PET-MAD-S 1.6 (machine-learned potential) gives BiAuPd5 in P4/mmm a c44 of 49.16 GPa, a Poisson's ratio (Hill) of 0.369, a longitudinal sound speed in the polycrystalline material of 3.832 km s⁻¹, a vt (polycrystal) of 1.746 km s⁻¹ and a Debye temperature ΘD from the average sound velocity of 224.8 K.
PET-OMat-S (machine-learned potential) predicts that GaPdMg in I4mm has a c44 of 62.61 GPa and a Poisson's ratio (Hill) of 0.314.
rev-vdW-DF2 gives SnAl2MgO6 in P-3m1 a c44 of 43.85 GPa and a Poisson's ratio (Hill) of 0.227.
PET-OMat-S (machine-learned potential) gives TaW2Mo3Co7 in R3m a c44 of 89.50 GPa, a Poisson's ratio (Hill) of 0.296, a longitudinal sound speed in the polycrystalline material of 5.505 km s⁻¹, a vt (polycrystal) of 2.961 km s⁻¹ and a Debye temperature ΘD from the average sound velocity of 419.7 K.
DFT-PBEsol gives Cd2Zn2Se3Te in P3m1 a c44 of 15.53 GPa, a Poisson's ratio (Hill) of 0.347, a longitudinal sound speed in the polycrystalline material of 3.691 km s⁻¹, a vt (polycrystal) of 1.788 km s⁻¹ and a Debye temperature ΘD from the average sound velocity of 200.7 K.
PET-MAD-S 1.6 (machine-learned potential) gives Hf6CuTe2 in P-62m a c44 of 74.35 GPa, a Poisson's ratio (Hill) of 0.268, a longitudinal sound speed in the polycrystalline material of 4.143 km s⁻¹, a vt (polycrystal) of 2.334 km s⁻¹ and a Debye temperature ΘD from the average sound velocity of 282.0 K.
SevenNet-0 (machine-learned potential) gives Ru2Te3 in R-3 a c44 of 25.61 GPa, a Poisson's ratio (Hill) of 0.363, a longitudinal sound speed in the polycrystalline material of 2.927 km s⁻¹, a vt (polycrystal) of 1.356 km s⁻¹ and a Debye temperature ΘD from the average sound velocity of 160.0 K.
DFT-PBEsol gives scandium(III) telluride in R-3c a c44 of 32.69 GPa, a Poisson's ratio (Hill) of 0.296, a longitudinal sound speed in the polycrystalline material of 3.955 km s⁻¹, a vt (polycrystal) of 2.131 km s⁻¹ and a Debye temperature ΘD from the average sound velocity of 229.9 K.
PET-OMat-S (machine-learned potential) gives Al4In2Sb3As3 in P3m1 a c44 of 21.66 GPa, a Poisson's ratio (Hill) of 0.292, an empirically estimated Vickers hardness of 3.523 GPa, a longitudinal sound speed in the polycrystalline material of 4.217 km s⁻¹, a vt (polycrystal) of 2.284 km s⁻¹ and a Debye temperature ΘD from the average sound velocity of 247.8 K.
SevenNet-0 (machine-learned potential) predicts that Al5InPAs5 in P3m1 has a c44 of 26.98 GPa, a Poisson's ratio (Hill) of 0.300, an empirically estimated Vickers hardness of 4.622 GPa, a longitudinal sound speed in the polycrystalline material of 5.320 km s⁻¹, a vt (polycrystal) of 2.845 km s⁻¹ and a Debye temperature ΘD from the average sound velocity of 328.1 K.
CHGNet 0.3.0 (machine-learned potential) gives PbV2O6 in P-31m a c44 of 15.79 GPa, a Poisson's ratio (Hill) of 0.418, a longitudinal sound speed in the polycrystalline material of 4.889 km s⁻¹, a vt (polycrystal) of 1.837 km s⁻¹ and a Debye temperature ΘD from the average sound velocity of 261.3 K.
DFT-PBEsol predicts that fcc copper has a c44 of 91.82 GPa, a Poisson's ratio (Hill) of 0.341, a longitudinal sound speed in the polycrystalline material of 5.114 km s⁻¹, a vt (polycrystal) of 2.512 km s⁻¹ and a Debye temperature ΘD from the average sound velocity of 373.7 K. Experiment gives it a C44 of 75.4 GPa (fcc), a Poisson's ratio of 0.35 (298 K), a longitudinal speed of sound of 4.6 km/s (commercially pure copper M2), a transverse speed of sound of 2325 m/s (293 K) and a Debye temperature of 315 K (fcc, 298 K).
DFT-PBEsol gives AlAs in Pa-3 (on the lattice of GaAs) a c44 of 44.19 GPa, a Poisson's ratio (Hill) of 0.260, a longitudinal sound speed in the polycrystalline material of 5.668 km s⁻¹, a vt (polycrystal) of 3.230 km s⁻¹ and a Debye temperature ΘD from the average sound velocity of 388.6 K. When unstrained AlAs (F-43m) is measured, the longitudinal speed of sound is 5.7 km/s (approximate, derived from GaAs/AlAs superlattice line frequencies with elastic model, along growth axis, Raman folded acoustic phonons). When unstrained AlAs (sphalerite, F-43m) is measured, the Debye temperature is 400 K. When unstrained AlAs (zincblende, F-43m) is measured, the Poisson's ratio is 0.26.
SevenNet-l3i5 (machine-learned potential) predicts that CeTeF in P4/nmm has a c44 of 17.29 GPa, a Poisson's ratio (Hill) of 0.318, a longitudinal sound speed in the polycrystalline material of 3.299 km s⁻¹, a vt (polycrystal) of 1.704 km s⁻¹ and a Debye temperature ΘD from the average sound velocity of 200.3 K.
DFT-PBEsol predicts that OsPbF6 in R-3 has a c44 of 0.36 GPa and a largest atomic spin magnetic moment of 1.139 μ_B.
SevenNet-0 (machine-learned potential) gives AlAgF6 in R-3 a c44 of 34.58 GPa, a Poisson's ratio (Hill) of 0.223, a longitudinal sound speed in the polycrystalline material of 3.950 km s⁻¹, a vt (polycrystal) of 2.358 km s⁻¹ and a Debye temperature ΘD from the average sound velocity of 328.1 K.
PET-OMat-S (machine-learned potential) gives Al4Ru2Ni4Co in P3m1 a c44 of 37.08 GPa, a Poisson's ratio (Hill) of 0.366, a longitudinal sound speed in the polycrystalline material of 5.709 km s⁻¹, a vt (polycrystal) of 2.624 km s⁻¹ and a Debye temperature ΘD from the average sound velocity of 374.7 K.
MACE-MPA-0 (machine-learned potential) predicts that Au2Mo in P6/mmm has a c44 of 36.09 GPa, a Poisson's ratio (Hill) of 0.370, a longitudinal sound speed in the polycrystalline material of 3.917 km s⁻¹, a vt (polycrystal) of 1.778 km s⁻¹ and a Debye temperature ΘD from the average sound velocity of 232.3 K.
DFT-HSE06 predicts that AgTi in P4/mmm has a c44 of 65.50 GPa.
MACE-MPA-0 (machine-learned potential) gives ZnMgCaSi2 in I-4m2 a c44 of 26.94 GPa, a Poisson's ratio (Hill) of 0.264, a longitudinal sound speed in the polycrystalline material of 5.603 km s⁻¹, a vt (polycrystal) of 3.172 km s⁻¹ and a Debye temperature ΘD from the average sound velocity of 389.1 K.
SevenNet-l3i5 (machine-learned potential) predicts that Zr4GaSiC2 in P-6m2 has a c44 of 85.77 GPa, a Poisson's ratio (Hill) of 0.279, a longitudinal sound speed in the polycrystalline material of 6.203 km s⁻¹, a vt (polycrystal) of 3.433 km s⁻¹ and a Debye temperature ΘD from the average sound velocity of 445.1 K.
PET-OMat-S (machine-learned potential) predicts that Zn3Mn2Hf in P4/mmm (remark: not the ground state) has a c44 of 83.74 GPa and a Poisson's ratio (Hill) of 0.365.
SevenNet-0 (machine-learned potential) gives Y2CF2 in P-3m1 a c44 of 56.26 GPa, a Poisson's ratio (Hill) of 0.342, a longitudinal sound speed in the polycrystalline material of 6.022 km s⁻¹, a vt (polycrystal) of 2.954 km s⁻¹ and a Debye temperature ΘD from the average sound velocity of 399.6 K.
MACE-MPA-0 (machine-learned potential) predicts that AlB2-type tungsten diboride in P6/mmm has a c44 of 90.22 GPa, a Poisson's ratio (Hill) of 0.271, a longitudinal sound speed in the polycrystalline material of 5.859 km s⁻¹, a vt (polycrystal) of 3.283 km s⁻¹ and a Debye temperature ΘD from the average sound velocity of 527.8 K.